C6H8CuN10O2 (P21/c): theory against experiment

### Volume
| source | value | notes |
|---|---|---|
| lab | 9.53 Å³/atom | 293 K, diffraction |
| r²SCAN+rVV10 | 9.11 Å³/atom | calculated |